First-principles data

CoTa3S6 (P6322) by DFT (PBEsol) → volume 16.0 Å³ per atom
GeSi5 (P3m1) by DFT-LDA → volume 19.9 Å³ per atom
In6P4SbAs (C2) by DFT (PBE) → volume 28.5 Å³ per atom
BeBr2 (Ibam) by rev-vdW-DF2 → volume 26.0 Å³ per atom [experimental value: volume = 26.77 Å³/atom (diffraction)]
Si4Ge3C (P-43m) by DFT (PBEsol) → volume 18.1 Å³ per atom
ordered Mg0.25Zn0.75O (Cm) by r2SCAN meta-GGA → volume 11.8 Å³ per atom
A-type yttrium oxide by SevenNet-0 (machine-learned potential) → volume 13.9 Å³ per atom [experimental value: Y2O3 (Ia-3): volume = 14.91 Å³/atom (diffraction)]
Mg2Be4P3N (Cm) by DFT (PBEsol) → volume 12.6 Å³ per atom
ZnSiN2 (R3m) by SevenNet-l3i5 (machine-learned potential) → volume 10.7 Å³ per atom
Ag (Fm-3m) by DFT (PBE) → volume 17.9 Å³ per atom [experimental value: volume = 16.87 Å³/atom (diffraction)]
bismuth arsenide (BiAs) (R3m) by DFT (PBEsol) → volume 27.2 Å³ per atom
KAgO2 (P21/c) by DFT (PBE) → volume 15.7 Å³ per atom
ordered Ga0.5Al0.5N (P3m1) by PET-OMAD-S+D3(BJ) (machine-learned potential) → volume 10.7 Å³ per atom
W3Re (Immm) by DFT (PBEsol) → volume 15.4 Å³ per atom
PbVSe3 (P63/mmc) by PET-OMat-S (machine-learned potential) → volume 23.8 Å³ per atom
In2Ga3As4Sb (Cm) by PET-OMAD-S (machine-learned potential) → volume 26.0 Å³ per atom
ordered Sn0.5Si0.5O2 (Cmmm) by SevenNet-0 (machine-learned potential) → volume 10.2 Å³ per atom
Zr2SnGeO8 (Immm) by rigid-ion Morse (force field) → volume 11.7 Å³ per atom
SrAg2Si2 (I4/mmm) by DFT (PBE) → volume 20.5 Å³ per atom [experimental value: volume = 20.11 Å³/atom (diffraction)]
GaB3As4 (P-43m) by GFN1-xTB (tight binding) → volume 15.7 Å³ per atom
BaZnPF (P4/nmm) by vdW-DF2 → volume 22.3 Å³ per atom [experimental value: volume = 20.42 Å³/atom (293 K, diffraction)]
magnesium telluride (MgTe) (F-43m) by DFT (PBEsol) → volume 33.3 Å³ per atom [experimental value: MgTe (P63mc): volume = 32.42 Å³/atom (diffraction)]
Sn7Ge (P-43m) by DFT-LDA → volume 31.5 Å³ per atom
BeCdHg2Zn4Se4Te4 (Fmm2) by PET-OMat-S+D3(BJ) (machine-learned potential) → volume 26.7 Å³ per atom